Calculated properties

Calculations on intermetallic La₄InSnPb₄ (P4/m) with AM05 yield a DOS near EF (about ±0.2 eV) of 0.522 states/eV per atom.
With SevenNet-l3i5 (machine-learned potential), we obtain for ScIn₂AlO₆ (scandium indium aluminum oxide) (R3) a Hill-averaged shear modulus GH of 72.02 GPa, an E_VRH of 189.4 GPa, an elastic stiffness coefficient c11 of 295.5 GPa, an elastic stiffness coefficient c12 of 151.9 GPa, an elastic stiffness coefficient c13 of 106.5 GPa and an elastic stiffness coefficient c33 of 234.7 GPa.
Calculations on Pb₂MnMoO₆ (lead manganese molybdenum oxide) (C2/m) with PBE+U yield a ΔEf of -1.8 eV atom⁻¹.
With WC, we obtain for Co₃NiSi₈ (cobalt nickel silicide) (R-3m) (biaxially strained by -3% in the (0001) plane) a calculated E_gap of 0.0 eV.
With DFT (r2SCAN), we obtain for Ga₂AlN₃ (gallium aluminum nitride) (Imm2) (+2% axial strain in the [010] direction) (remark: without LO-TO splitting) a highest optical phonon frequency at Γ of 697 cm⁻¹.
Calculations on ordered Ca₀.₅Ba₀.₅H₂ (P-6m2) with PET-MAD-S 1.6 (machine-learned potential) yield a min. optical phonon freq. at Γ (imag. as negative) of -454.2 cm⁻¹.
With PBE0, we obtain for W3MoSe6Te2 (Pmm2) (+3.6% shear strain between [010] and [001]) a calculated E_gap of 1.9 eV.
With DFT (r2SCAN), we obtain for cadmium chloride (CdCl₂) (P-4m2) (remark: doubtful: it includes the strain energy of another functional's geometry) an energy difference ΔE with respect to the R-3m phase of 93.01 meV atom⁻¹.
Calculations on B2 RuTi with DFT (r2SCAN) yield an elastic stiffness coefficient c44 of 91.87 GPa, a Poisson's ratio (Voigt–Reuss–Hill average) of 0.283, a polycrystalline longitudinal sound velocity of 6.697 km/s, a transverse wave speed cT in a polycrystalline solid of 3.687 km/s and a θD from elastic constants of 502.6 K.
With DFT-PBEsol, we obtain for SnSiGe2 (P63mc) a volume per atom of 25 Å³ per atom.
Calculations on ordered TaSi₀.₅Ge₀.₅ (Pmmm) (pressurized to 1.5 GPa) with MACE-MPA-0 (machine-learned potential) yield a volume per atom of 16 Å³ per atom.
With r2SCAN+rVV10, we obtain for TaTi₃Si₂Ge₂ (Pmmm) (+4.5% axial strain in the [010] direction) a DOS near EF (about ±0.2 eV) of 0.531 states/eV per atom.
Calculations on Pb₃ZrTi₂O₉ (lead zirconium titanium oxide) (Pmm2) ([100] axis strained by +1.5%, remaining dimensions unchanged) with DFT-PBEsol yield a calculated minimum direct energy gap of 2.270 eV.
Calculations on LaTiO₂Se (P4/mmm) with DFT (LDA) yield a volume per atom of 16 Å³ per atom.
Calculations on 2H-gallium arsenide with DFT-PBE yield a Hill-averaged shear modulus GH of 39.90 GPa, an E_VRH of 98.00 GPa and a total energy per atom referenced to the zinc-blende (B3) structure of 11.31 meV atom⁻¹. In experiments on GaAs (F-43m), the Young's modulus is 116 GPa. In experiments on GaAs (phase not stated), the shear modulus is 46.6 GPa (isotropic average).
Calculations on intermetallic Co₃PdPt₂ (P3m1) with DFT (r2SCAN) yield a DOS near EF (about ±0.2 eV) of 0.830 states/eV per atom, a spin polarisation in the vicinity of the Fermi level of -61.86 % and a highest spin moment of any atom of 2.114 μB.
With HSE06@PBE, we obtain for ordered MoS₁.₅Te₀.₅ (P3m1) a calculated E_gap of 0.7 eV.
With DFT-PBEsol, we obtain for intermetallic MnFePd₃Ni₃ (Amm2) a DOS near EF (about ±0.2 eV) of 0.671 states/eV per atom, a spin polarisation in the vicinity of the Fermi level of -44.63 % and a highest spin moment of any atom of 3.512 μB.
Calculations on ordered Hf₀.₄Zr₀.₆O₂ (I4/mmm) (biaxially strained by -0.5% in the (001) plane) with MACE-MPA-0 (machine-learned potential) yield a volume per atom of 11 Å³ per atom.
With SCAN, we obtain for HfSnO4 (Cmmm) a harmonic mean of the directional hole effective masses of 1.746 m_0.
Calculations on hexagonal La2O3 (P-3m1) (+2% uniaxial strain along [0001]) with r2SCAN+D3(BJ) (remark: doubtful) yield a me* of 1.39 m_0.
With SevenNet-0 (machine-learned potential), we obtain for HfZrSnSiO8 (Pmmm) (+6.75% shear strain between [010] and [100]) a strain energy per atom of 20.59 meV atom⁻¹ and a τ of 8.392 GPa.
Calculations on Sb2STe2 (R3m) (at 1.5 GPa) with DFT (LDA) yield a calculated minimum direct energy gap of 0.321 eV.
Calculations on MnSn2 (I4/mcm) (+1% uniaxial strain along [100]) with DFT-PBE yield a volume per atom of 20 Å³ per atom. When unstrained MnSn2 (I4/mcm) is measured, the volume is 20.13 Å³/atom (diffraction).